DFT results

[r2SCAN+rVV10] PbMgS2 [I4/mcm]: calculated energy band gap = 0.30 eV
[PBEsol] GaAlO₃ [No. 4], under uniaxial strain of +1.5% in the [100] direction, other dimensions fixed: calculated energy band gap = 3.23 eV [observed: GaAlO3 (alloy, R-3c): band gap = 6.45 eV (film, XPS energy-loss onset)]
[HSE06@PBE] ordered In₀.₅Al₁.₅O₃ [No. 146], R3 ordering, 50% unlike pairs: calculated energy band gap = 5.48 eV
[LAK] W4MoN5 [Cm], at 4 GPa: calculated energy band gap = 0.00 eV
[PBEsol] Co2AgCu2 [C2/m], +2% uniaxial strain along [001], other dimensions held: calculated energy band gap = 0.00 eV
[PBEsol] ordered Sn₀.₅Ge₀.₂₅Si₀.₂₅O₂ [No. 10], biaxially strained by -2% in the (001) plane: calculated energy band gap = 1.73 eV
[TPSS] WN [No. 12]: calculated energy band gap = 0.00 eV
[r2SCANh] PbSnO3 [I4/m]: calculated energy band gap = 2.54 eV [observed: PbSnO3 (Fd-3m): band gap = 2.8 eV (powder, UV-vis diffuse reflectance)]
[r2SCAN+rVV10] trigonal Se: calculated energy band gap = 1.05 eV [observed: band gap = 1.84 eV (gray, helical chains)]
[TPSS] FeCo₂Pd [No. 99]: calculated energy band gap = 0.00 eV
[RPBE] ordered ZnSe₀.₅Te₀.₅ [No. 160], [0001] axis strained uniaxially by +1%: calculated energy band gap = 0.71 eV [observed: unstrained ZnSe0.5Te0.5 (alloy, F-43m): band gap = 2.3 eV]
[LDA] HfSiC₂ [No. 156]: calculated energy band gap = 1.04 eV
[HSE06@PBE] PbO [No. 31], +1.5% (010) biaxial strain, out-of-plane dimension fixed: calculated energy band gap = 2.64 eV [observed: unstrained PbO (phase not stated): band gap = 2.8 eV]
[r2SCAN+D3(BJ)] Pb₅C₄Ge [No. 156]: calculated energy band gap = 0.00 eV
[HSE06@PBE] CaCdSbI [No. 25], external pressure of 1 GPa: calculated energy band gap = 1.78 eV
[PBEsol] CaSn₃Se₂S₂ [No. 123], biaxially strained by +1% in the (001) plane: calculated energy band gap = 0.00 eV